First-principles data

| formula | symmetry | system | functional | calculated electronic band gap [eV] | experiment |
|---|---|---|---|---|---|
| GaB4As3PSb | P1 | - | PBE0 | 2.18 | - |
| Sr4Zr4O11 | Amm2 | - | HSE06 | 1.05 | - |
| β-Al2TiO5 | Cmcm | - | PBEsol | 3.02 | - |
| Cs2ZnClI3 | Immm | - | HSE06 | 2.74 | - |
| MgMnCoPt | P-43m | - | HSE12 | 0.00 | - |
| AgZnGaS3 | Cm | -2% biaxial strain in the (001) plane | HSE06 | 1.97 | - |
| Hf3Zr3PtSb2 | P-62m | +1% biaxial strain in the (0001) plane | r²SCAN | 0.00 | - |
| CaCo2Ge2 | I4/mmm | on the lattice of CaCo2Sn2 | HISS | 0.00 | - |
| SnTe | P63/mmc | on the lattice of PbTe | PBEsol | 0.00 | unstrained SnTe (rock salt): band gap 0.18 eV (300 K, direct) |
| Ir2Rh4Al3Sn3 | Pmmm | - | HSE03+SOC | 0.00 | - |
| Cr2NiB2 | Immm | - | PBEsol+DMFT | 0.00 | - |
| RbPbBi | P63mc | - | evGW0@PBEsol | 0.38 | - |
| CaCu2O3 | Pmmn | -1.5% uniaxial strain along [100] | HISS | 0.00 | - |
| Ba2Cu2Cd2Te5 | P1 | at 0.5 GPa | HSE06 | 1.65 | - |
| Co2PdNi4 | I4mm | - | HSE06 | 0.00 | - |
| anti-NiAs-type niobium nitride | - | +3% uniaxial strain along [11-20], other dimensions held | PBEsol | 0.00 | unstrained NbN (δ, cubic, Fm-3m): band gap 0 eV (a metal, no gap) |
| BeHgZn2Se4 | R3m | +2% uniaxial strain along [0001] | TPSS | 0.41 | - |
| SnZrTiSe6 | Cm | - | HSE06 | 0.63 | - |
| C4H16Cl4FeN2 | P21/c | at 2 GPa | r²SCAN+D3(BJ) | 0.92 | - |
| Ag3POSe3 | Cm | - | r²SCAN | 0.44 | - |
| Ag3BiTe4 | C2/m | - | HSE06 | 0.00 | - |
| ZrHf2GeO8 | Cm | - | HSE06 | 5.43 | - |
| Sb2S3 (antimony trisulfide) | R-3c | - | AM05 | 0.58 | Sb2S3 (orthorhombic stibnite, Pnma): band gap 1.7 eV (single crystal, optical absorption) |
| CdS (cadmium sulfide) | R3m | - | r²SCAN+rVV10 | 1.53 | CdS (phase not stated): band gap 2.42 eV (direct, bulk) |
| Ca2Si3O8 | C2/m | on the lattice of Ca2Ge3O8 | HSE06 | 5.56 | - |
| Mg3N2 (magnesium nitride) | P-3m1 | -1.5% biaxial strain in the (11-20) plane | TM | 1.82 | unstrained Mg3N2 (Ia-3): band gap 2.8 eV |
| GaAlBAs3 | Cm | - | HSE03 | 1.19 | - |
| In3GaAsSb3 | Pm | - | HSE12s | 0.21 | - |
| CsUTiTe5 | Pmma | +2.4% biaxial strain in the (001) plane | PBEsol | 0.00 | - |
| TaCr2 | Fd-3m | - | rev-vdW-DF2+SOC | 0.00 | - |
| NiCu9 | Cm | -2% uniaxial strain along [001] | PBEsol | 0.00 | unstrained Cu0.9Ni0.1 (alloy): band gap 0 eV (metallic, no gap) |
| Sc2IrCu | Fm-3m | - | PBEsol | 0.00 | - |